Simulation summary

[DFT (PBE)] trigonal AlB3N4 in P3m1: unit cell dimension a = 2.706 Å, unit-cell parameter c = 8.976 Å, crystallographic density D_x = 3.368 g/cc, average nearest-neighbor distance = 1.590 Å, d_min(N–first shell) = 1.527 Å, largest N–ligand distance in the first coordination shell = 1.653 Å
[DFT (PBE)] triclinic Co16GeP5 in P-1: unit cell dimension a = 6.592 Å, length of lattice vector b = 6.597 Å, unit-cell parameter c = 6.691 Å
[DFT (PBEsol)] SnSi3Ge4 in Pmm2: unit cell dimension a = 4.007 Å, length of lattice vector b = 8.027 Å, unit-cell parameter c = 5.678 Å, crystallographic density D_x = 4.487 g/cc, average nearest-neighbor distance = 2.423 Å
[DFT (PBEsol)] FeO in Fm-3m: unit cell dimension a = 4.249 Å, crystallographic density D_x = 6.221 g/cc, average nearest-neighbor distance = 2.124 Å, d_min(Fe–first shell) = 2.124 Å, largest Fe–ligand distance in the first coordination shell = 2.124 Å [lab value: a = 4.332 Å (rock-salt, cubic, 300 K, stoichiometric FeO), density = 5.745 g/cm³ (wüstite, actual composition about Fe0.95O)]
[DFT (PBEsol)] rhombohedral Ru3IrGeSi3 in R3, at 4.5 GPa: unit cell dimension a = 6.624 Å, unit-cell parameter c = 8.248 Å, crystallographic density D_x = 10.37 g/cc, average nearest-neighbor distance = 2.403 Å, ⟨d_NN⟩ (Ru site, 13-fold coordination) = 2.694 Å
[DFT (r2SCAN)] hexagonal AlBaBO3F2 in P-62c: unit cell dimension a = 4.888 Å, unit-cell parameter c = 9.345 Å, crystallographic density D_x = 4.484 g/cc, average nearest-neighbor distance = 1.729 Å, d_min(O–first shell) = 1.374 Å, largest O–ligand distance in the first coordination shell = 1.374 Å [lab value: a = 4.888, c = 9.403 Å (single crystal, 296 K, single-crystal X-ray diffraction)]
[DFT (PBEsol)] rhombohedral LiAsO3 in R-3c, +0.5% biaxial strain in the (0001) plane: unit cell dimension a = 5.141 Å, unit-cell parameter c = 14.55 Å, crystallographic density D_x = 3.886 g/cc, average nearest-neighbor distance = 1.757 Å, d_min(Li–first shell) = 2.119 Å, largest Li–ligand distance in the first coordination shell = 2.119 Å [lab value: unstrained LiAsO3 (C2/c): density = 3.66 g/cm³ (single crystal, pycnometry)]
[rev-vdW-DF2] trigonal WNbSe3Te in P3m1, -1% biaxial strain in the (0001) plane: unit cell dimension a = 3.401 Å, unit-cell parameter c = 13.16 Å, crystallographic density D_x = 8.074 g/cc, average nearest-neighbor distance = 2.604 Å, d_min(Te–first shell) = 2.728 Å, largest Te–ligand distance in the first coordination shell = 2.728 Å
[rev-vdW-DF2] tetragonal PbCdO2 in P4mm, at 1.5 GPa: unit cell dimension a = 4.251 Å, unit-cell parameter c = 3.750 Å, crystallographic density D_x = 8.615 g/cc, average nearest-neighbor distance = 2.263 Å, d_min(Cd–first shell) = 2.215 Å, largest Cd–ligand distance in the first coordination shell = 2.215 Å
[DFT (PBE)] PtPdSi2 in Pmc21, -3% biaxial strain in the (001) plane: unit cell dimension a = 3.452 Å, length of lattice vector b = 5.916 Å, unit-cell parameter c = 5.827 Å, crystallographic density D_x = 9.984 g/cc, average nearest-neighbor distance = 2.440 Å, d_min(Pt–first shell) = 2.439 Å
[DFT-LDA] Fe2HfTiO6 in R3 (remark: doubtful: the run may have ended in a false, metastable or unconverged electronic or spin state): unit cell dimension a = 4.938 Å, unit-cell parameter c = 14.08 Å, crystallographic density D_x = 7.274 g/cc, average nearest-neighbor distance = 1.943 Å, d_min(Hf–first shell) = 2.009 Å, largest Hf–ligand distance in the first coordination shell = 2.141 Å
[DFT (PBEsol)] Mg4PbSiO8 in F-43m, +2% biaxial strain in the (111) plane: unit cell dimension a = 8.519 Å, crystallographic density D_x = 4.950 g/cc, average nearest-neighbor distance = 1.905 Å, d_min(Mg–first shell) = 2.003 Å, largest Mg–ligand distance in the first coordination shell = 2.236 Å, lattice strain perpendicular to the (111) planes = -1.464 %
[PBE+U] tetragonal In7Pt2Gd in I4/mmm: unit cell dimension a = 4.656 Å, unit-cell parameter c = 21.86 Å
[DFT (PBEsol)] cementite-type Co3C: unit cell dimension a = 4.877 Å, length of lattice vector b = 6.586 Å, unit-cell parameter c = 4.358 Å, crystallographic density D_x = 8.958 g/cc, average nearest-neighbor distance = 1.929 Å, d_min(C–first shell) = 1.905 Å [lab value: a = 4.993, b = 6.707, c = 4.444 Å (diffraction reference data, on the paper's own axes), density = 8.098 g/cm³ (X-ray)]
[DFT (PBEsol)] MnIr3 in Cmcm, +1% biaxial strain in the (001) plane: unit cell dimension a = 5.434 Å, length of lattice vector b = 9.418 Å, unit-cell parameter c = 4.241 Å, crystallographic density D_x = 19.33 g/cc, average nearest-neighbor distance = 2.622 Å, d_min(Ir–first shell) = 2.622 Å
[DFT (PBEsol)] orthorhombic Ta3HfSe5O3 in Pmm2: unit cell dimension a = 3.334 Å, length of lattice vector b = 8.920 Å, unit-cell parameter c = 7.770 Å, crystallographic density D_x = 8.366 g/cc, average nearest-neighbor distance = 2.205 Å
[DFT (PBEsol)] monoclinic Al2InScO6 in Cm: unit cell dimension a = 12.73 Å, length of lattice vector b = 3.144 Å, unit-cell parameter c = 5.886 Å, crystallographic density D_x = 4.457 g/cc, average nearest-neighbor distance = 1.836 Å, angle β between the conventional lattice vectors a and c = 101.7 degrees
[DFT (PBE)] rhombohedral AlH3 in R-3c, -2% uniaxial strain along [0001] (remark: doubtful): unit cell dimension a = 4.503 Å [lab value: unstrained AlH3 (R-3c): a = 4.449, c = 11.804 Å (powder)]
[DFT (PBEsol)] orthorhombic Fe7Cr5Y in Imm2, -1% biaxial strain in the (001) plane: unit cell dimension a = 4.609 Å, length of lattice vector b = 8.025 Å, unit-cell parameter c = 8.230 Å, crystallographic density D_x = 8.071 g/cc, average nearest-neighbor distance = 2.318 Å, d_min(Cr–first shell) = 2.152 Å
[DFT (PBE)] hexagonal Ni2In in P63/mmc, at 2.5 GPa: unit cell dimension a = 4.287 Å, unit-cell parameter c = 5.213 Å, crystallographic density D_x = 9.292 g/cc, average nearest-neighbor distance = 2.519 Å, d_avg (Ni site to first-shell neighbours) = 2.728 Å [lab value: Ni2In (B82, P63/mmc) at ambient pressure: a = 4.18, c = 5.13 Å]
[DFT (r2SCAN)] monoclinic ordered Mg1.5Zn1.5Al2N4 in C2, -1.5% uniaxial strain along [010]: unit cell dimension a = 10.82 Å, length of lattice vector b = 6.679 Å, unit-cell parameter c = 5.547 Å, crystallographic density D_x = 4.054 g/cc, average nearest-neighbor distance = 1.932 Å, d_min(Mg–first shell) = 2.043 Å
[DFT (PBE)] tetragonal GaYSrO4 in I4mm, at 16 GPa: unit cell dimension a = 3.707 Å, unit-cell parameter c = 11.98 Å, crystallographic density D_x = 6.257 g/cc, average nearest-neighbor distance = 2.024 Å, d_min(O–first shell) = 1.865 Å, largest O–ligand distance in the first coordination shell = 2.268 Å
[DFT (PBEsol)] tetragonal ordered Ba0.5Ca0.5MnBi2 in P4mm (remark: not the ground state): unit cell dimension a = 4.546 Å, unit-cell parameter c = 11.00 Å, crystallographic density D_x = 8.206 g/cc, average nearest-neighbor distance = 3.051 Å, d_min(Ca–first shell) = 3.355 Å, largest Ca–ligand distance in the first coordination shell = 3.421 Å
[DFT (PBE)] monoclinic Sn3Hg3Ni4 in P2/m, +0.75% biaxial strain in the (001) plane: unit cell dimension a = 5.418 Å, length of lattice vector b = 4.483 Å, unit-cell parameter c = 7.656 Å, crystallographic density D_x = 10.65 g/cc, average nearest-neighbor distance = 2.672 Å, d_min(Ni–first shell) = 2.655 Å